First-principles data

Cu2GeTe4Zn (#121) by DFT (PBEsol) → a-axis length 5.990 angstrom, length of lattice vector c 11.86 angstrom, calculated density 6.054 g/cm³, average nearest-neighbor distance 2.556 angstrom [measured: a = 5.977, c = 11.883 Å (stannite, 300 K), density 6.067 g/cm³ (stannite, 300 K, X-ray)]
Al3Nb (#65) by DFT (PBEsol) → DOS near EF (about ±0.2 eV) 0.515 states/eV per atom, mean Fermi velocity ⟨vF⟩ 5.220 10⁵ m/s
GeN8Si5 (#6) by vdW-DF-cx (remark: doubtful) → CBM effective mass 0.54 m₀
RbLuAsI (R3m), at 4 GPa by DFT (PBE) → CBM effective mass 0.66 m₀
NbO4Sc (#4) by DFT (PBEsol) (remark: doubtful) → directionally averaged hole effective mass (harmonic mean) 3.499 m₀
BiCo3O8Zn2 (#166) by PBE+U → enthalpy of formation -1.46 eV atom⁻¹
PtSe4Sn (#164) by r2SCAN+rVV10 → DOS near EF (about ±0.2 eV) 0.115 states/eV per atom
Ga5InN6 (#12) by DFT (PBEsol) → calculated density 7.551 g/cm³, average nearest-neighbor distance 2.079 angstrom, a-axis length 10.08 angstrom, b 3.030 angstrom, length of lattice vector c 8.699 angstrom, lattice parameter β (conventional cell) 115.0 degrees
HgMgSeTe (#160) by DFT (LDA) (remark: doubtful; without LO-TO splitting) → highest-frequency Γ mode without LO–TO splitting 249 cm⁻¹
CsSnBrI2 perovskite (P4/mmm) by HSE06@PBE → calculated band gap Eg 0.60 eV [measured: CsSnBrI2 (phase not stated): optical gap 1.37 eV (Tauc plot)]
AuPdSn8 (#21), biaxially strained by +2% in the (001) plane by DFT (PBEsol) → longest Pd bond length in the first coordination shell 2.810 angstrom, (001) out-of-plane strain -1.723 %
PtS8Sn2Zr (#12) by HSEsol → calculated Eg^dir 1.552 eV
Hg4Se5Zn (#119) by PBE+D3 → enthalpy of formation -0.30 eV atom⁻¹
AuAg2Cu2In7 (P2), at 6 GPa by LAK → DOS near EF (about ±0.4 eV) 0.329 states/eV per atom
high tridymite (O2Si), P = 4 GPa by DFT (r2SCAN) → mean atomic volume 16.5 Å³ per atom [measured: O2Si (P63/mmc) at ambient pressure: volume 15.23 Å³/atom (diffraction)]
Fe7Mn (#65), biaxially strained by +1% in the (010) plane by RPBE → DOS near EF (about ±0.2 eV) 0.971 states/eV per atom, spin polarization near the Fermi level 45.53 %, maximum local spin moment 2.267 Bohr magnetons
CdMgSTe (#160), biaxially strained by -0.5% in the (11-20) plane by GLLB-SC → calculated band gap Eg 2.02 eV
Pb6SeTe5 (#164) by LAK (remark: doubtful) → CBM effective mass 0.20 m₀
Ge5Si9 (#160) by DFT (PBE) → CBM effective mass 0.27 m₀
CIY, two-dimensional structure, under an in-plane biaxial strain of -1.2% by DFT (PBE) → average nearest-neighbor distance 2.254 angstrom, z_max − z_min of the atomic positions 7.021 angstrom, minimum distance from C to its nearest neighbors 1.327 angstrom, longest C bond length in the first coordination shell 1.327 angstrom
O4TiZr (#65), biaxially strained by +1% in the (001) plane by DFT (PBE) → mean atomic volume 12.0 Å³ per atom
Hf2TiO6 (P-3m1) by DFT (PBE) → directionally averaged hole effective mass (harmonic mean) 0.702 m₀
Si3Sn (#160), -1.5% strain applied along the [0001] axis by GW (G₀W₀@PBE) → calculated Eg^dir 0.747 eV
Co2Fe2Ni (#160) by MACE-MPA-0 (machine-learned potential) → lowest zone-centre optic mode frequency (negative when imaginary) 67.88 cm⁻¹
Na2ScTe2F (Cmmm) by PW91 → mean atomic volume 25.8 Å³ per atom
BMo (#141) by DFT (r2SCAN) → DOS near EF (about ±0.2 eV) 0.312 states/eV per atom
Hf2NbO9Sr3 (#123) by MACE-MPA-0 (machine-learned potential) → enthalpy of formation -3.32 eV atom⁻¹
NiPdSi2 (P21) by DFT (PBEsol) → minimum distance from Ni to its nearest neighbors 2.393 angstrom, longest Ni bond length in the first coordination shell 2.795 angstrom
AlAsIn2N4 (#82) by DFT (r2SCAN) → mean atomic volume 14.1 Å³ per atom
Pb2Si3C3Sn2 (R3m), at 16 GPa by DFT (PBEsol) → calculated band gap Eg 0.00 eV
CuInTe2 (#122), biaxially strained by +0.75% in the (100) plane by SevenNet-l3i5 (machine-learned potential) → mean atomic volume 31.4 Å³ per atom [measured: unstrained CuInTe2 (I-42d): volume 29.33 Å³/atom (diffraction)]
O5SnW (#6), biaxially strained by +1.5% in the (010) plane by DFT (r2SCAN) → strain energy Es 5.597 meV atom⁻¹, avg. in-plane stress (+ = tension) 4.534 GPa